Computed values

With rVV10, we obtain for MnSbTe (#156) a C12 of 18.20 GPa, a C13 of 28.83 GPa, a C33 of 51.85 GPa, a C44 of 12.09 GPa, a maximum local spin moment of 3.001 μB and a Poisson's ratio (Hill) of 0.327.
With DD-RSH-CAM, we obtain for smirnite (Bi₂TeO₅) a calculated largest energy gap near the Fermi level of 3.798 eV and a calculated HOMO-LUMO gap of 3.798 eV. When Bi2TeO5 (Aem2) is measured, the band gap is 3.21 eV.
Calculations on Se substituting for As (next to 6 In) in In5AlAs3Sb3 (Amm2) (1 in 12) with r2SCAN meta-GGA (remark: doubtful: the cells may differ in a second way, such as a distortion that only some of them made, so their differences needn't come from the stated change) yield a DOS within ~0.4 eV of E_F of 0.339 states/eV per atom.
With HISS, we obtain for the Cuᵢ× defect in LaBSiO₅ stillwellite (#144) (24-atom host supercell) a calculated largest energy gap near the Fermi level of 3.106 eV, a calculated HOMO-LUMO gap of 1.788 eV and a M_tot per cell of 1 μB.
With r2SCAN meta-GGA, we obtain for the Zn_Al defect (site 2 of 4) in TiWPt₂Al₄ (#25) (1 out of 16) a DOS within ~0.4 eV of E_F of 0.502 states/eV per atom.
With DFT (PBEsol), we obtain for the W_Mo defect (site 2 of 2) in HfNb₃Mo₂N₆ (#156) (1 out of 8) an a-axis lattice constant of 2.956 Å, a unit-cell parameter c of 16.46 Å, a ⟨d⟩ from the doped site to its 6 NNs of 2.135 Å and a per-atom volume change ΔV/V_0 of 0.056 %.
Calculations on CsKAgSb (#40) with PET-OMat-S (machine-learned potential) yield a polycrystalline shear modulus in the Voigt-Reuss-Hill approximation of 6.37 GPa, an aggregate Young's modulus Y (VRH) of 16.63 GPa, a Poisson's ratio (Hill) of 0.306, a longitudinal sound velocity v_l (polycrystalline) of 2.339 km/s, a polycrystalline transverse sound velocity of 1.238 km/s and a θ_D from the mean sound velocity of 120.3 K.
With HSE06 hybrid DFT, we obtain for the Cr_Fe defect in V₃Fe (#223) (1 out of 8) a DOS within ~0.4 eV of E_F of 0.579 states/eV per atom.
With HSEsol, we obtain for a (100)-oriented Fe₂Pt₃ surface (#43) (4.6 Å thin film) a work function Φ of 5.38 eV.
Calculations on Ti₄Ir₇Si₆ (#229) with vdW-DF3-opt1 yield a DOS within ~0.4 eV of E_F of 0.707 states/eV per atom.
Calculations on the Zn_Ni defect in Ni₂AuSn₄ (#166) (1 out of 8) with BEEF-vdW yield a DOS within ~0.4 eV of E_F of 0.428 states/eV per atom.
With DD-RSH-CAM, we obtain for Ba4Au2AsP (P2/m) a calculated largest energy gap near the Fermi level of 1.310 eV and a calculated HOMO-LUMO gap of 1.310 eV.